- Cu4Sn3Bi (Pmm2), Cd substituting for Bi, 1 in 4: r²SCAN DOS within ~0.4 eV of E<sub>F</sub> 0.322 states/eV per atom
- barium hafnium sulfide (BaHfS<sub>3</sub>) (Pnma), (0 0 1) surface, 10.4 Å slab: PBEsol (remark: doubtful: the cells may differ in a second way, such as a distortion that only some of them made, so their differences needn't come from the stated change) surface formation energy 0.7 J/m²
- Zn<sub>2</sub>Ag<sub>2</sub>La (I4/mmm), (1 0 0) surface, 6.4 Å slab: PBEsol vacuum work function 3.5 eV
- Ga<sub>4</sub>ZnPt<sub>3</sub>Y<sub>2</sub> (C222), Cu<sub>Pt</sub> (4-fold site), 1 out of 9: r²SCAN DOS within ~0.4 eV of E<sub>F</sub> 0.469 states/eV per atom
- CoNbTaSi<sub>2</sub> (Imm2): PBEsol (remark: doubtful: it relaxed to a cell whose proportions differ from the given one's by over 8%) DOS within ~0.4 eV of E<sub>F</sub> 0.592 states/eV per atom, Voigt–Reuss–Hill shear modulus 139.5 GPa, VRH-averaged elastic modulus E 348.1 GPa, alloy formation enthalpy from the Immm parent compounds Nb<sub>2</sub>CoSi<sub>2</sub> and Ta<sub>2</sub>CoSi<sub>2</sub> -1.598 meV atom⁻¹, Poisson's ratio from the Hill-averaged bulk and shear moduli 0.248, speed of sound (longitudinal, polycrystalline) 6.665 km s⁻¹
- InPd<sub>2</sub>Hf (P4/mmm), Ag<sub>In</sub>, doped with 25% silver, biaxially strained by +1.6% in the ordered crystal's own (001) plane: HSE06 DOS within ~0.4 eV of E<sub>F</sub> 0.413 states/eV per atom
- Au<sub>2</sub>Ni (C2/m), (0 0 1) surface, 13.4 Å slab: PBEsol+DMFT largest long-lived d-shell local moment in the paramagnetic state 0.471 μB, max. instantaneous d moment 1.018 μB, m*/m<sub>band</sub> 2.746
- SnZn<sub>2</sub>Au<sub>8</sub> (C2/m), (1 1 0) surface, 7.7 Å slab: HSE06 (remark: doubtful: the cells may differ in a second way, such as a distortion that only some of them made, so their differences needn't come from the stated change) vacuum work function 4.4 eV
- Mg<sub>2</sub>NaKP<sub>2</sub> (P4mm), Vac<sub>P</sub><sup>0</sup> (site 1 of 2), 24 atoms per supercell: HLE17 largest single-site spin moment (m<sub>max</sub>) 0.024 μB
- FeTl<sub>3</sub>Cl<sub>5</sub> (Fmmm), Vac<sub>Tl</sub><sup>0</sup> (9-fold site), 36-atom supercell, elemental reference states: r²SCAN (remark: doubtful: this method may have relaxed the cell to another structure than the given one) ΔE<sub>f</sub> 1.1 eV
- VGeO<sub>4</sub> (I4<sub>1</sub>md), (1 1 0) surface, 6.6 Å slab: WC net magnetization 0.2 μB per atom
- VHfO<sub>4</sub> (P2<sub>1</sub>/c), (0 1 0) surface, 7.7 Å slab: PBEsol (remark: doubtful: the gap is so narrow that the bands may be crossed or inverted) calculated band-gap energy 0.0 eV
- AlFe<sub>2</sub>Hf (Immm): PBEsol DOS within ~0.4 eV of E<sub>F</sub> 1.018 states/eV per atom, degree of spin polarisation around E<sub>F</sub> -48.19 %, Voigt–Reuss–Hill shear modulus 103.0 GPa, VRH-averaged elastic modulus E 261.1 GPa, largest single-site spin moment (m<sub>max</sub>) 0.513 μB, Poisson's ratio from the Hill-averaged bulk and shear moduli 0.268
- WBa<sub>2</sub>O<sub>3</sub>F<sub>4</sub> (Cc), As<sub>O</sub> (site 3 of 3), 1 out of 12: WC total spin moment per cell 1 μB, largest single-site spin moment (m<sub>max</sub>) 0.656 μB
- HfNb2Ti3C6 (C2/m), neutral Ti vacancy (site 1 of 2), 36-atom cell: PBEsol DOS within ~0.4 eV of E<sub>F</sub> 0.273 states/eV per atom
- Nb<sub>6</sub>SeS (Pm-3): GFN1-xTB (tight binding) DOS within ~0.4 eV of E<sub>F</sub> 2.530 states/eV per atom, alloy formation enthalpy from the Pm-3n parent compounds Nb<sub>3</sub>S and Nb<sub>3</sub>Se -4.557 meV atom⁻¹
- Al<sub>5</sub>AuPtLa (Imm2), (0 1 0) surface, 10.9 Å slab: TM vacuum work function 4.0 eV
- AlAu (P4/nmm): HSE06 DOS within ~0.2 eV of E<sub>F</sub> 0.247 states/eV per atom, average v<sub>F</sub> 9.630 10⁵ m/s
- Al<sub>3</sub>La<sub>3</sub>Si (Imm2), (0 1 0) surface, 11.0 Å slab: PBEsol DOS within ~0.2 eV of E<sub>F</sub> 0.891 states/eV per atom
- La2FeRhSi4 (Pm): r²SCAN lattice constant a 4.215 Å, b 4.073 Å, cell length c 8.873 Å, crystallographic density D<sub>x</sub> 6.160 g/cm³, average nearest-neighbor distance ⟨d<sub>NN</sub>⟩ 2.551 Å, average distance from Fe to its 4 nearest neighbors 2.351 Å
- Ge3Si2 (C2/c), neutral Ge interstitial, 50-atom cell: TASK calculated maximum bandgap in the neighbourhood of the Fermi energy 0.792 eV, calculated HOMO-LUMO energy gap ΔE<sub>HL</sub> 0.054 eV; vs experiment: Si0.4Ge0.6 (alloy, amorphous): optical gap 1.53 eV (film, hydrogenated (about 10 at.% H), E04 gap (absorption 10^4 cm-1), photothermal deflection spectroscopy)
- AlZn<sub>2</sub>AgSe<sub>4</sub> (I-42m), Br<sub>Se</sub>, 1 out of 16: r²SCAN lattice constant a 5.868 Å, cell length c 11.26 Å, ⟨d⟩ from the doped site to its 4 NNs 2.763 Å, atomic volume change ΔΩ/Ω<sub>0</sub> 2.359 %
- cubic magnesium peroxide, Pt<sub>Mg</sub>, dopant: Pt, 25%: HSE06 calculated maximum bandgap in the neighbourhood of the Fermi energy 1.625 eV, calculated HOMO-LUMO energy gap ΔE<sub>HL</sub> 0.000 eV, total spin moment per cell 2 μB, largest single-site spin moment (m<sub>max</sub>) 0.321 μB; vs experiment: MgO2 (Pa-3): optical gap 4.41 eV (nanostructure, UV-Vis absorption)
- Lu<sub>8</sub>C<sub>3</sub>N (R-3m): HSE12s DOS within ~0.4 eV of E<sub>F</sub> 0.362 states/eV per atom
- GdNbO4 (C2/c), Ti substituting for Gd, 1 in 4: r2SCAN0 calculated HOMO-LUMO energy gap ΔE<sub>HL</sub> 3.814 eV, total spin moment per cell 22 μB, largest single-site spin moment (m<sub>max</sub>) 6.957 μB
- MnBaS<sub>2</sub>O<sub>8</sub> (P321): HISS calculated maximum bandgap in the neighbourhood of the Fermi energy 7.468 eV, calculated HOMO-LUMO energy gap ΔE<sub>HL</sub> 7.468 eV, largest single-site spin moment (m<sub>max</sub>) 4.500 μB
- AgAl6 (R-3m), Cd substituting for Ag, 1 in 4: r²SCAN energy of substitution 0.4 eV
- CaMg5Cu2 (Immm): PBEsol mean atomic volume 21 Å³/atom
- Zr4Sb2AsP (P-3m1), neutral Sb vacancy, 32-atom cell, from the pure elements: r²SCAN ΔE<sub>f</sub> 3.5 eV
- RhLiRb<sub>2</sub>H<sub>6</sub> (P-3m1), (11-20) surface, 11.8 Å slab: r2SCAN+D3(BJ) calculated band-gap energy 3.1 eV
- HfZr2Ru3 (P4/mmm), Y substituting for Hf, 1 in 4: r²SCAN DOS within ~0.4 eV of E<sub>F</sub> 0.254 states/eV per atom
- Ni<sub>3</sub>Pd<sub>3</sub>Co<sub>4</sub> (Cm): PBEsol DOS within ~0.4 eV of E<sub>F</sub> 1.148 states/eV per atom, degree of spin polarisation around E<sub>F</sub> -70.10 %, largest single-site spin moment (m<sub>max</sub>) 1.897 μB